Calculated properties

| crystal | symmetry | system | functional | remark | V/N [Å³ per atom] | expt. |
|---|---|---|---|---|---|---|
| Ga₄In₂AsP₃Sb₂ | C2, no. 5 | - | r²SCAN+D4 | - | 25 | - |
| Cu₃K₃P₂ | R3̄m, no. 166 | at 4 GPa | r²SCAN | - | 21 | Cu3K3P2 (R-3m) at ambient pressure: volume 23.53 Å³/atom (diffraction) |
| ordered HfS₀.₅Se₁.₅ | P3̄m1, no. 164 | - | rVV10 | - | 25 | - |
| CuCo₂Ti₃ | P4/mmm, no. 123 | (001) biaxial strain, ε = +3% | r²SCAN | doubtful | 14 | - |
| PtO₂F | C222₁, no. 20 | - | vdW-DF-C09 | doubtful: it relaxed to a cell whose proportions differ from the given one's by over 8% | 12 | - |
| SnAu₂Sb | R3̄m, no. 166 | (112̄0) biaxial strain, ε = -1.5% | r²SCAN | - | 23 | - |
| CaPdAg4 | F-43m | +1% biaxial strain in the (111) plane | SevenNet-l3i5 (machine-learned potential) | - | 20 | - |
| Al₃VZr₂ | R3̄m, no. 166 | -1.2% [0001] uniaxial strain | HSE | doubtful | 18 | - |
| NiTaSi | P6̄2m, no. 189 | - | r²SCAN | - | 13 | - |
| Zn₆CdS₇ | R3m, no. 160 | - | MACE-MPA-0 (machine-learned potential) | - | 21 | - |
| Pd4CuAuSn4 | C2/m | - | GGA-PBEsol | - | 19 | - |
| LiCu2SbS4 | I-42m | - | GGA-PBEsol | - | 20 | - |
| InFrTe₂ | P6₃/mmc, no. 194 | - | SCAN | - | 39 | - |
| VGe2 | I4/mmm | - | HSEsol | - | 14 | - |
| ordered Mo₀.₅W₀.₅Au₄ | Cmmm, no. 65 | - | HSE03 | - | 17 | - |
| ZrHfY | P3m1, no. 156 | - | GGA-PBEsol | - | 24 | - |